Simulation summary

At the r2SCAN+rVV10 level, K4Na4Tl3InAl4F24 in P-42m shows a theoretical band gap of 4.37 eV.
At the HSE06 level, SrBaSiS$_4$ in Pnma shows a theoretical band gap of 3.94 eV.
According to HSE06+D3, Mo$_2$NbO$_8$F in P2$_1$/m has a theoretical band gap of 3.72 eV.
According to G0W0 with spin-orbit coupling, Ca$_2$Na$_2$SiTe in R-3m has a theoretical band gap of 1.73 eV.
At the HSE06 level, GaNiTa in Cmcm shows a theoretical band gap of 0.00 eV.
According to GW (G0W0 from r2SCAN), BeAl2O4 in Fd-3m (start: r²SCAN) has a theoretical band gap of 10.24 eV. Measurements on BeAl2O4 (chrysoberyl, Pnma) find a band gap of 9.0 eV (single crystal).
At the HSE06 level, BiO$_4$N in Pcca shows a theoretical band gap of 4.12 eV.
At the HSE06 level, Bi$_2$S$_3$ in R-3m shows a theoretical band gap of 1.28 eV. As measured, Bi2S3 (orthorhombic, Pnma) has a band gap of 1.3 eV.
According to HSE06, Na$_3$Ge$_3$TaSi$_2$O$_{14}$ in P321 has a theoretical band gap of 4.70 eV.
At the HSE06 level, Zr$_5$O$_6$S$_4$ in I4/mmm shows a theoretical band gap of 1.89 eV.
At the HSE06 level, AlLiS$_2$ in P-4m2 shows a theoretical band gap of 4.31 eV.
At the HSE06 level, ordered In$_{0.75}$Ga$_{0.25}$N in P6$_3$mc shows a theoretical band gap of 1.14 eV.
According to r2SCAN, YNa$_3$Br$_6$ in P2$_1$/c has a theoretical band gap of 4.81 eV.
At the rev-vdW-DF2 level, Sc$_4$BiSe$_3$ in P4/nmm shows a theoretical band gap of 0.00 eV.
At the r2SCAN+rVV10 level, BaIrSb2 in Cmcm shows a theoretical band gap of 0.00 eV.
According to G0W0 with spin-orbit coupling, CdTe$_2$ in Pa-3 has a theoretical band gap of 1.05 eV. Measurements on CdTe2 (Pa-3) find a band gap of 1.08 eV (film, indirect gap).